GGA-PBE predicts that CaCd<sub>3</sub>C<sub>4</sub>O<sub>12</sub> (P-1, triclinic) has a formation energy of -1.59 eV per atom.

Measurements on BN (hexagonal (layered), P63/mmc) find a smallest direct gap of 6.42 eV (film, 300 K, photocurrent excitation spectroscopy). HSE06@PBE gives a (11-20)-oriented surface of w-BN (P6<sub>3</sub>mc, hexagonal) (thickness t = 8.9 Å) a calculated E<sub>g</sub> (direct) of 5.759 eV.

LDA gives PtPdGeSi (Pmn2<sub>1</sub>, orthorhombic) a density of electronic states g(E) within roughly 0.2 eV on either side of the Fermi level of 0.273 states/eV per atom.

GGA-PBE gives the (010) surface of Hf4ZrN5 (Immm) (9.1 Å film) a surface energy γ of 1.50 J/m².

HSE06@PBE gives the (100) surface of cotunnite (PbCl2) (Pnma) (7.5 Å film) a conduction band minimum below the vacuum level of 2.64 eV.

PBE+U gives Cs2NiO2 (I4/mmm) a magnetic moment of 0.40 μB per atom.

LDA predicts that YSc<sub>2</sub>AlN<sub>4</sub> (Pmmm, orthorhombic) has a bulk modulus B<sub>0</sub> of 217 GPa.

r²SCAN gives FeCoNi2B2 (Fmm2) a volumetric mass density of 8.018 g/cm³, an average nearest-neighbor distance of 2.116 Å, a mean Fe–neighbor distance (15 nearest neighbors) of 2.472 Å and a mean Co–neighbor distance (15 nearest neighbors) of 2.469 Å.

GGA-PBE predicts that Zr<sub>3</sub>V (Fm-3m, cubic) has a density of electronic states g(E) within roughly 0.4 eV on either side of the Fermi level of 1.522 states/eV per atom, a spin polarization near the Fermi level of -5.86 %, a largest on-site spin moment of 1.920 Bohr magnetons, a direction-averaged Drude plasma frequency of 4.929 eV and a direction-averaged ρλ of 8.366 10⁻¹⁶ Ω m².

SCAN predicts that a (11-20)-oriented surface of Mg<sub>2</sub>AsI (P3m1, trigonal) (thickness t = 6.2 Å) has an ionization energy of 4.99 eV.

GGA-PBE gives a cadmium dopant on a gallium site (CdGa) (site 2 of 2) in BaGa<sub>2</sub> (P4/nmm, tetragonal) (1/16 substitution) a density of electronic states g(E) within roughly 0.4 eV on either side of the Fermi level of 0.334 states/eV per atom.

r²SCAN+rVV10 gives a neutral yttrium-on-scandium antisite (YSc) (site 3 of 3) in YSc<sub>2</sub>N<sub>3</sub> (P4/mmm, tetragonal) (48-atom supercell, referenced to the pure elements) (remark: doubtful: it includes the strain energy of another functional's geometry) a formation enthalpy of 1.02 eV.